Calculated properties

Formula, Space group, System, measured, Functional, Average volume per atom [Å3/atom]
MnVO4, P21/c, +1.6% biaxial strain in the (010) plane, -, PBE, 10.0
ilmenite NaBiO3, R-3, at 3 GPa, NaBiO3 (R-3) at ambient pressure: volume 14.30 Å³/atom (diffraction), PBE, 14.4
Ge5Si3, Cm, -3% uniaxial strain along [010], -, SevenNet-0 (machine-learned potential), 22.1
Eu2ZnGe3, P-3m1, -, -, PBE+U, 24.5